Computed values

Formula  Space group  System  Method  Remark  Volume [Å³ per atom]  experiment
Fe3Co3Pd2  P4mm  at 9 GPa  EAM (force field)  -  11.7  -
Bi2Si2O7  C2/m, #12  ε_biax = +1% in the (001) plane  HSE06  -  14.0  -
Pb3SeSI2  Cm  -  r2SCAN  -  36.5  -
CdRb2CsF5  Immm, #71  -  r2SCAN  -  20.9  -
Nb2TiWO8  Cm, #8  -  r2SCAN  -  12.8  -
RuCeSbO  P4/nmm, #129  -  MACE-MPA-0 (machine-learned potential)  -  18.7  -
SO2  Aea2, #41  -  LDA  -  13.9  volume 18.45 Å³/atom (143 K, diffraction)
GaTi3C  Pm-3m, #221  ε_biax = -3% in the (001) plane  PBEsol  -  13.3  -
W2Ga3  P-1  -  PBEsol  doubtful: it relaxed to a cell whose proportions differ from the given one's by over 8%  15.1  -
Al2O3  P6_3/mmc, #194  -  MACE-MPA-0+D3(BJ) (machine-learned potential)  -  9.1  Al2O3 (R-3c): volume 8.49 Å³/atom (diffraction)
SbSeI  Pnma, #62  ε_biax = +2.25% in the (001) plane  PET-MAD-S 1.6+D3(BJ) (machine-learned potential)  -  32.6  unstrained SbSeI (Pnma): volume 31.15 Å³/atom (diffraction)
Hf2AgCuK2O6  Amm2, #38  -  r2SCAN  -  16.1  -
SbPOCl8  Pnma, #62  -  rVV10  -  25.9  volume 26.86 Å³/atom (diffraction)
Y4PdNi2Zn  R-3m  -  r2SCAN+rVV10  -  20.3  -
Sn2S3Se  P1, #1  -  PET-OMat-S+D3(BJ) (machine-learned potential)  -  23.6  -
AuCuRb2Cl2Br4  I4/mmm, #139  P = 1 GPa  SevenNet-l3i5 (machine-learned potential)  -  29.8  -
ZnRh3Ca2  R-3m, #166  -  PET-MAD-S 1.6 (machine-learned potential)  -  17.6  -
WCoCa2O6  P2_1/c, #14  AFM, alternating (001) planes  PBEsol  -  11.4  WCoCa2O6 (P21/c): volume 11.67 Å³/atom (diffraction)
PdCo9Fe2  P3m1, #156  +2% axial strain in the [0001] direction  MACE-MPA-0 (machine-learned potential)  -  11.8  -
RhKF6  R-3, #148  ε_biax = -1% in the (10-10) plane  PET-OMat-S (machine-learned potential)  -  15.7  -
TiBaS4  C2/c, #15  ε_biax = -2% in the (100) plane  MACE-MPA-0 (machine-learned potential)  -  27.1  -
CS2  P42/mnm  at 6 GPa  LDA  -  17.4  -
C8H6Te2  P2_1/c, #14  P = 2 GPa  r2SCAN+D3(BJ)  -  11.9  -
4H-ZnSe  -  input structure: variant 2 in space group P63mc  r2SCAN  -  22.7  ZnSe (F-43m): volume 22.76 Å³/atom (diffraction)